First-principles data

Task: estimate the r2SCAN result for ZrMg2SiO6 [R3, rhombohedral].
Answer: ρ 4.427 g cm⁻³, mean distance to the closest neighbouring atom 1.875 Å, lattice parameter along the a axis 5.069 Å, c-axis length 13.35 Å and mean Zr-site bond distance (CN = 6) 2.119 Å

Q: What does rev-vdW-DF2 give for TaNbTe4 [P-6m2, hexagonal]?
A: The ρ is 8.076 g cm⁻³, the mean distance to the closest neighbouring atom is 2.805 Å, the lattice parameter along the a axis is 3.662 Å, the c-axis length is 13.88 Å and the mean Ta-site bond distance (CN = 6) is 2.804 Å.

Q: What does rev-vdW-DF2 give for Sn2CuSbF8 [P4mm, tetragonal]?
A: The ρ is 5.407 g cm⁻³, the mean distance to the closest neighbouring atom is 2.196 Å, the lattice parameter along the a axis is 4.225 Å, the c-axis length is 9.888 Å and the mean first-shell distance at the F site is 2.271 Å.

Q: What does PBE give for Sr2BiAsO6 [I4/m]?
A: The ρ is 6.577 g cm⁻³, the mean distance to the closest neighbouring atom is 2.069 Å, the lattice parameter along the a axis is 5.781 Å, the c-axis length is 8.389 Å and the mean As-site bond distance (CN = 6) is 1.882 Å.

Q: What does PBEsol give for Pt2CoHfSi4 [Pm, monoclinic]?
A: The ρ is 10.66 g cm⁻³, the mean distance to the closest neighbouring atom is 2.369 Å, the lattice parameter along the a axis is 5.523 Å, the b is 3.676 Å, the c-axis length is 5.778 Å and the lattice parameter β (conventional cell) is 100.7 deg.

Task: estimate the PBE result for FeCoB2 [Cc].
Answer: ρ 7.229 g cm⁻³, mean distance to the closest neighbouring atom 1.963 Å, lattice parameter along the a axis 6.111 Å, b 10.43 Å, c-axis length 4.980 Å and lattice parameter β (conventional cell) 127.8 deg

Q: What does PBEsol give for HgMnNi2 [Fm-3m, cubic]?
A: The ρ is 11.62 g cm⁻³, the mean distance to the closest neighbouring atom is 2.586 Å, the lattice parameter along the a axis is 5.973 Å and the mean Hg-site bond distance (CN = 8) is 2.586 Å.

Task: estimate the PBEsol result for MgSn3 [Cmmm].
Answer: ρ 6.311 g cm⁻³, mean distance to the closest neighbouring atom 3.230 Å, lattice parameter along the a axis 6.620 Å, b 8.545 Å, c-axis length 3.539 Å and mean Sn-site bond distance (CN = 12) 3.295 Å

Q: What does PBE give for ScCsOS [Pmm2, orthorhombic]?
A: The ρ is 3.471 g cm⁻³, the mean distance to the closest neighbouring atom is 2.380 Å, the lattice parameter along the a axis is 3.588 Å, the b is 4.226 Å, the c-axis length is 7.128 Å and the mean Sc-site bond distance (CN = 2) is 2.033 Å.

Q: What does r2SCAN give for ZnCuLi6 [P-6m2, hexagonal] (remark: doubtful: the cell may not be fully relaxed)?
A: The ρ is 2.257 g cm⁻³, the mean distance to the closest neighbouring atom is 2.725 Å, the lattice parameter along the a axis is 5.643 Å, the c-axis length is 4.549 Å and the mean Zn-site bond distance (CN = 12) is 2.795 Å.

Q: What does PBEsol give for CoCrTe2 [P-3m1, trigonal]?
A: The ρ is 7.974 g cm⁻³, the mean distance to the closest neighbouring atom is 2.662 Å, the lattice parameter along the a axis is 4.051 Å, the c-axis length is 5.364 Å and the mean Co-site bond distance (CN = 8) is 2.662 Å.

Task: estimate the PBE result for Cu2CdMgO4 [P3m1, trigonal].
Answer: ρ 5.208 g cm⁻³, mean distance to the closest neighbouring atom 2.017 Å, lattice parameter along the a axis 3.331 Å, c-axis length 21.76 Å and mean Cu-site bond distance (CN = 4) 1.994 Å

Q: What does PBEsol give for AgLuNa2I6 [Fm-3m, cubic]?
A: The ρ is 4.556 g cm⁻³, the mean distance to the closest neighbouring atom is 3.158 Å, the lattice parameter along the a axis is 11.67 Å and the mean Na-site bond distance (CN = 12) is 4.126 Å.

Q: What does PBE give for Mg4ScY3 [Im-3m, cubic]?
A: The ρ is 3.204 g cm⁻³, the mean distance to the closest neighbouring atom is 3.253 Å, the lattice parameter along the a axis is 7.512 Å and the mean Mg-site bond distance (CN = 8) is 3.253 Å.

Task: estimate the PBEsol result for Al2BiLaO6 [P4/mmm, tetragonal].
Answer: ρ 7.760 g cm⁻³, mean distance to the closest neighbouring atom 2.035 Å, lattice parameter along the a axis 3.764 Å, c-axis length 7.518 Å and mean Al-site bond distance (CN = 6) 1.881 Å

Q: What does PBEsol give for Ga2ZnS4 [Cccm, orthorhombic]?
A: The ρ is 4.107 g cm⁻³, the mean distance to the closest neighbouring atom is 2.360 Å, the lattice parameter along the a axis is 6.020 Å, the b is 9.675 Å, the c-axis length is 9.250 Å and the mean Zn-site bond distance (CN = 8) is 2.819 Å.
Measurements on Ga2ZnS4 (I-4) find a density of 3.7 g/cm³.

Task: estimate the PBE result for Au2K2I3F3 [Fmm2, orthorhombic].
Answer: ρ 4.154 g cm⁻³, mean distance to the closest neighbouring atom 2.373 Å, lattice parameter along the a axis 9.956 Å, b 11.31 Å, c-axis length 12.92 Å and mean first-shell distance at the F site 2.079 Å

Task: estimate the PBE result for simple cubic Ge [Pm-3m, cubic].
Answer: ρ 6.063 g cm⁻³, mean distance to the closest neighbouring atom 2.710 Å, lattice parameter along the a axis 2.710 Å and mean Ge-site bond distance (CN = 6) 2.710 Å
Experimentally, Ge (diamond cubic, Fd-3m) has a density of 5.36 g/cm³.

Q: What does PBE give for B2 ZrIr?
A: The ρ is 13.06 g cm⁻³, the mean distance to the closest neighbouring atom is 2.861 Å, the lattice parameter along the a axis is 3.303 Å and the mean Ir-site bond distance (CN = 8) is 2.861 Å.
In the lab, ZrIr (Pm-3m) shows a = 3.318 Å (diffraction).

Task: estimate the r²SCAN+D3(BJ) result for Bi8S9 [R-3m, rhombohedral].
Answer: ρ 7.063 g cm⁻³, mean distance to the closest neighbouring atom 2.806 Å, lattice parameter along the a axis 4.071 Å, c-axis length 96.33 Å and mean first-shell distance at the S site 2.857 Å

Task: estimate the PBE result for Ti2HfSr3O9 [P4/mmm, tetragonal].
Answer: ρ 5.794 g cm⁻³, mean distance to the closest neighbouring atom 2.145 Å, lattice parameter along the a axis 4.035 Å, c-axis length 11.99 Å and mean Hf-site bond distance (CN = 6) 2.048 Å

Task: estimate the PBE result for FeNi3 [I4/mmm, tetragonal].
Answer: ρ 8.669 g cm⁻³, mean distance to the closest neighbouring atom 2.504 Å, lattice parameter along the a axis 3.541 Å, c-axis length 7.087 Å and minimum distance from Ni to any other atom 2.504 Å

Task: estimate the PBEsol result for L10 FePt [P4/mmm, tetragonal].
Answer: ρ 15.54 g cm⁻³, mean distance to the closest neighbouring atom 2.656 Å, lattice parameter along the a axis 2.687 Å, c-axis length 3.712 Å and mean Pt-site bond distance (CN = 12) 2.667 Å
Experimentally, it has a = 2.72, c = 3.72 Å (tetragonal, primitive tetragonal cell, X-ray powder diffraction). Experimentally, FePt (tetraferroplatinum, P4/mmm) has a density of 15.07 g/cm³.

Q: What does rVV10 give for MnPS4 [C2/m, monoclinic]?
A: The ρ is 2.837 g cm⁻³, the mean distance to the closest neighbouring atom is 2.119 Å, the lattice parameter along the a axis is 10.94 Å, the b is 7.606 Å, the c-axis length is 6.025 Å and the lattice parameter β (conventional cell) is 90.56 deg.

Q: What does PBEsol give for GaAl2K [F-43m, cubic]?
A: The ρ is 3.166 g cm⁻³, the mean distance to the closest neighbouring atom is 3.027 Å, the lattice parameter along the a axis is 6.990 Å and the mean Al-site bond distance (CN = 8) is 3.027 Å.

Q: What does PBE give for Ni2Ir4Fe3Si3 [P-3m1, trigonal]?
A: The ρ is 12.36 g cm⁻³, the mean distance to the closest neighbouring atom is 2.433 Å, the lattice parameter along the a axis is 4.153 Å, the c-axis length is 10.23 Å and the mean first-shell distance at the Ir site is 2.659 Å.

Task: estimate the PBE result for PbFBr [P4/nmm].
Answer: ρ 6.684 g cm⁻³, mean distance to the closest neighbouring atom 2.861 Å, lattice parameter along the a axis 4.824 Å, c-axis length 6.535 Å and mean F-site bond distance (CN = 4) 2.724 Å
Experiment gives it a = 4.19, c = 7.61 Å (E0_1 type).

Task: estimate the PBE+D3(BJ) result for Nb3TaSe8 [P2/m, monoclinic].
Answer: ρ 7.085 g cm⁻³, mean distance to the closest neighbouring atom 2.595 Å, lattice parameter along the a axis 5.912 Å, b 3.419 Å, c-axis length 12.81 Å and lattice parameter β (conventional cell) 98.93 deg

Task: estimate the LDA result for CoV2ErH6 [Amm2, orthorhombic] (remark: not the ground state).
Answer: ρ 7.497 g cm⁻³, mean distance to the closest neighbouring atom 1.702 Å, lattice parameter along the a axis 4.435 Å, b 3.270 Å, c-axis length 10.21 Å and mean Er-site bond distance (CN = 7) 2.135 Å

Task: estimate the r2SCAN result for GaInB2N4 [Pm, monoclinic].
Answer: ρ 5.162 g cm⁻³, mean distance to the closest neighbouring atom 1.620 Å, lattice parameter along the a axis 5.076 Å, b 2.759 Å, c-axis length 6.202 Å and lattice parameter β (conventional cell) 103.8 deg

Q: What does PBEsol give for AlPtZrHf [F-43m, cubic]?
A: The ρ is 11.58 g cm⁻³, the mean distance to the closest neighbouring atom is 2.840 Å, the lattice parameter along the a axis is 6.558 Å and the mean Pt-site bond distance (CN = 8) is 2.840 Å.

Task: estimate the PBE result for antiperovskite MgCCo3 [Pm-3m, cubic].
Answer: ρ 6.598 g cm⁻³, mean distance to the closest neighbouring atom 2.042 Å, lattice parameter along the a axis 3.771 Å and mean Co-site bond distance (CN = 2) 1.886 Å
As measured, MgCCo3 (Pm-3m) has a = 3.802 Å (powder X-ray diffraction).